[MACE-MPA-0+D3(BJ) (machine-learned potential)] monoclinic Sr3Ca5As4 (C2, no. 5), +1.12% shear strain between [010] and [001]: minimum optical phonon frequency ω_min at the Γ point (imaginary modes negative) = 45.35 cm-1
[DFT-HSE06] ε-Ti2N (P42/mnm), -0.75% uniaxial strain along [110]: volume per atom = 12.0 Å^3/atom [lab value: unstrained Ti2N (P42/mnm): volume 12.37 Å³/atom (diffraction)]
[rev-vdW-DF2] orthorhombic Pb2GeSn (Pmm2, no. 25): volume per atom = 36.1 Å^3/atom
[DFT-HSE06] hexagonal Sn3Cu2In (P-6m2, no. 187): calculated VBM–CBM gap = 0.00 eV
[evGW0@PBEsol] tetragonal CdMgZn2Te4 (I-4, no. 82): calculated VBM–CBM gap = 2.33 eV
[HISS] cubic SbRh3 (Pm-3m, no. 221), +2.4% biaxial strain in the (001) plane: minimum optical phonon frequency ω_min at the Γ point (imaginary modes negative) = 111.8 cm-1
[vdW-DF2] cubic Pd3In (Pm-3m, no. 221): minimum optical phonon frequency ω_min at the Γ point (imaginary modes negative) = 93.94 cm-1
[optB88-vdW] tetragonal SrIrCoSi2 (I-4m2, no. 119): density of states N(E) averaged over approximately EF ± 0.2 eV = 0.383 states/eV per atom
[WC] tetragonal CaMgGe (P4/nmm, no. 129) (remark: doubtful: the gap is so narrow that the bands may be crossed or inverted): calculated lowest direct bandgap = 0.111 eV
[DFT-HSE06] PbZn3Se3Te (R3m), on the lattice of CdZn3Se3Te: calculated VBM–CBM gap = 1.54 eV
[DFT-HSE06] trigonal SrMgAg2In2 (P-3m1, no. 164): calculated VBM–CBM gap = 0.00 eV
[DFT-PBEsol] CaZn2Ga3 (P6/mmm): minimum optical phonon frequency ω_min at the Γ point (imaginary modes negative) = 33.95 cm-1
[DFT-PBEsol] trigonal Sr3Au2Mg2P4 (P-3m1, no. 164), on the lattice of Sr3Ag2Mg2P4: minimum optical phonon frequency ω_min at the Γ point (imaginary modes negative) = 47.29 cm-1
[DFT-PBEsol] Mo2RhPt (P4/mmm): enthalpy of formation = -0.28 eV atom⁻¹
[DFT-PBEsol] rhombohedral CsLi2P (R-3m, no. 166): bulk elastic modulus = 23 GPa
[RPA@r²SCAN] rhombohedral BTe (R-3m, no. 166): enthalpy of formation = 0.07 eV atom⁻¹
[HSE06+D3(BJ)] triclinic Sn3SiS4Te4 (P1, no. 1): effective mass of electrons = 0.47 m_e
[Stillinger-Weber (force field)] rhombohedral Hg2Zn3S5 (R3m, no. 160), -1% uniaxial strain along [11-20]: volume per atom = 21.7 Å^3/atom
[DFT-PBEsol] hexagonal LuSc3N4 (P-6m2, no. 187) (remark: doubtful: the gap is so narrow that the bands may be inverted): hole eff. mass (directional harmonic avg.) = 0.334 m_e
[DFT-PBEsol] hexagonal Hf3IrAl3Si2 (P-62m, no. 189) (remark: without LO-TO splitting): maximum zone-center phonon frequency (no LO-TO splitting) = 411 cm-1
[DFT-PBEsol] cubic BaMg3O4 (Pm-3m, no. 221) (remark: doubtful: the cell and its end members may not have kept one structure): enthalpy of mixing ΔH_mix from the Fm-3m end members MgO and BaO = 629.1 meV atom⁻¹
[DFT-r2SCAN] orthorhombic TiTaPtAl5 (Pmm2, no. 25): enthalpy of formation = -0.52 eV atom⁻¹
[DFT-PBEsol] CaAg3Si (I4mm): bulk resistivity × MFP, c direction = 11.46 10⁻¹⁶ Ω m²
[PET-OMat-S (machine-learned potential)] rhombohedral AuGePSe (R3m, no. 160): G_VRH = 14.12 GPa, isotropic Young's modulus in the Voigt–Reuss–Hill (VRH) scheme = 39.25 GPa, C11 = 68.33 GPa, C12 = 43.43 GPa, C13 = 55.47 GPa, C33 = 121.6 GPa
[PET-OMAD-S (machine-learned potential)] rhombohedral Ti2Si3C5 (R3m, no. 160): enthalpy of formation = -0.15 eV atom⁻¹
[DFT (LDA)] InSnBi (F-43m) (remark: without LO-TO splitting): maximum zone-center phonon frequency (no LO-TO splitting) = 96 cm-1
[DFT-PBEsol] rhombohedral Zn2AlIn3O8 (R-3m, no. 166): S-wave velocity of the polycrystalline material = 3.286 km s⁻¹, Debye characteristic temperature from elastic data = 479.5 K
[DFT-r2SCAN] trigonal YHfAu2Ge2 (P-3m1, no. 164) (remark: doubtful: it relaxed to a cell whose proportions differ from the given one's by over 8%): density of states N(E) averaged over approximately EF ± 0.2 eV = 0.494 states/eV per atom
[DFT-PBEsol] MgZnCd2Te3Se (Cm): polycrystalline longitudinal sound velocity = 3.505 km s⁻¹, S-wave velocity of the polycrystalline material = 1.729 km s⁻¹, Debye characteristic temperature from elastic data = 184.7 K
[vdW-DF-cx] MoN2 (P-6m2): calculated VBM–CBM gap = 1.06 eV
[BLYP] cubic Pb4GeSn3 (P-43m, no. 215) (remark: without LO-TO splitting): maximum zone-center phonon frequency (no LO-TO splitting) = 142 cm-1
[DFT-PBEsol] Sc3Sb2Se (P-3m1): enthalpy of formation = -1.22 eV atom⁻¹